First-principles data

TmNiSb (F4̄3m) by DFT-r2SCAN → density of states within about 0.4 eV of the Fermi level 1.687 states/eV per atom, spin polarisation near the Fermi level -84.45 %, largest spin moment on one atom 1.652 μB
Ni₂Cu (C2/c) by DFT-PBEsol → shortest distance between two atoms 2.451 Å
Na₂Ga₂GeSe₆ (Fdd2), Ge-site Al, 1 of 4 replaced by DFT-HSE06 → calculated widest gap near the Fermi level 2.490 eV, calculated gap between filled and empty levels 0.000 eV, net spin moment of the cell 1 μB, largest spin moment on one atom 0.186 μB
Mg₂Pd₃Cu₃ (Pmmm), neutral Cu on the Mg site, cell size N_atoms = 32 by DFT-r2SCAN → density of states within about 0.4 eV of the Fermi level 0.265 states/eV per atom
PuCoAl (P6̄2m), Al-site In, with 11.1% indium by DFT-PBEsol (remark: doubtful) → density of states within about 0.4 eV of the Fermi level 2.141 states/eV per atom, spin polarisation near the Fermi level 66.43 %, net spin moment of the cell 40.06 μB, largest spin moment on one atom 4.540 μB
YPtSi (Pnma), neutral Pt vacancy, 24-atom cell, from the pure elements by PET-OMat-S (machine-learned potential) → defect formation energy 3.05 eV
LiNbO3-type MgTiO₃ by SevenNet-0 (machine-learned potential) → bulk modulus 151 GPa [observed: MgTiO3 (R-3): bulk modulus = 161 GPa (single crystal, high-pressure single-crystal X-ray diffraction)]
KCNSe (Pbcm) by HSE06@PBE → calculated band gap 4.71 eV
Ca₂Pd₃AuSi₄ (P4̄m2), neutral Pd-site vacancy (site 3 of 3), cell size N_atoms = 40 by DFT-PBEsol → density of states within about 0.4 eV of the Fermi level 0.474 states/eV per atom
PtSeTe (C2/m), Pt-site vanadium (next to 6 Se), 1 of 12 replaced by r2SCAN+D3(BJ) → substitution energy -1.05 eV
Pt₅Au₄ (I4/mmm), neutral Au-site vacancy, Pt-rich limit, 27-atom supercell by DFT-r2SCAN → defect formation energy 1.01 eV
MgHg2ZnTe4 (Cm) by PET-MAD-S 1.6 (machine-learned potential) → volume 33.3 Å³ per atom
Mg₂Y₃CrS₈ (R3̄m), S-site P (next to 1 Mg and 3 Y), 1 of 16 replaced by DFT-PBEsol (remark: doubtful: the moment doesn't fit the electron count, so bands are partly filled on this k-mesh) → calculated widest gap near the Fermi level 0.542 eV, calculated gap between filled and empty levels 0.000 eV
MnCu₂Al Heusler alloy, (110) face, 4.1 Å thin film by DFT-HSE06 → calculated band gap 0.00 eV [observed: bulk MnCu2Al (Heusler, Fm-3m): band gap = 0 eV (metallic, no gap)]
AgAuCdO₄ (P1̄) by DD-r2SCANH → calculated band gap 2.04 eV
Ra₂CaWO₆ (Fm3̄m), (110) face, 9.0 Å thin film by DFT-r2SCAN → calculated band gap 2.74 eV
BaAl₂S₄ (P4/nbm), (100) face, 11.5 Å thin film by r2SCAN+SOC → electron affinity 2.52 eV
SrPbCdO₂Cl₂ (Cm), Cl-site I (next to 2 Cd and 2 Sr), 1 of 8 replaced by DFT (LDA) (remark: doubtful: it includes the strain energy of another functional's geometry) → substitution energy 0.99 eV
CoNi₃Cu₂ (P4mm) by PET-OMat-S (machine-learned potential) → volume 11.1 Å³ per atom
ZnN2H4Te (P21), neutral H vacancy (site 4 of 4), 32-atom cell by DFT (LDA) (remark: doubtful) → calculated widest gap near the Fermi level 1.402 eV
MnFe₃ (P4/mmm), (110) face, 5.9 Å thin film by DFT-PBEsol (remark: doubtful) → density of states within about 0.2 eV of the Fermi level 0.959 states/eV per atom, spin polarisation near the Fermi level -25.62 %, largest spin moment on one atom 2.678 μB
LuH₂Br (R3̄m) by HSE06+D3 → lattice constant a 3.650 Å, lattice constant c 31.05 Å, density 7.145 g/cm³, mean distance to the nearest neighbour 2.304 Å, mean spacing of the layers 10.35 Å
La₂Zr₂O₅Te₂ (I4/mmm) by HISS → calculated band gap 2.23 eV
Cu3BiO4 (Pm-3n), neutral Bi vacancy, 32-atom cell, from the pure elements by GAM (remark: doubtful: it includes the strain energy of another functional's geometry) → defect formation energy 1.70 eV